Calculated properties

Compound & Symmetry & System & Method & Calculated widest gap near the Fermi level [eV] & Calculated gap between filled and empty levels [eV] & experiment \\
\hline
WSSe & P3m1, #156 & Bi-for-Se substitution (Bi$_\text{Se}$) (site 1 of 4), 1 out of 12 & DFT-LDA & 0.477 & 0.000 & WSSe (P3m1): optical gap 1.9 eV (film, 1 layer, 0 K, photoluminescence) \\